1. CdI2-type germanium(II) iodide: r2SCAN+rVV10 cell volume per atom 35.5 Å³/atom [experiment: GeI2 (P-6m2): volume = 32.94 Å³/atom (diffraction)]
2. hexagonal In₃IrRh₂Zr₃ in No. 174: r2SCAN r2SCAN logarithmically averaged phonon energy ħω_log 9.3 meV, clean-limit London penetration depth (r2SCAN) 115 nm, intrinsic coherence length ξ_0 from r²SCAN 67 nm, superconducting gap variation over the Fermi surface (r2SCAN) 63 %, twice the first moment of the Eliashberg function α²F(ω) in r2SCAN 125 meV²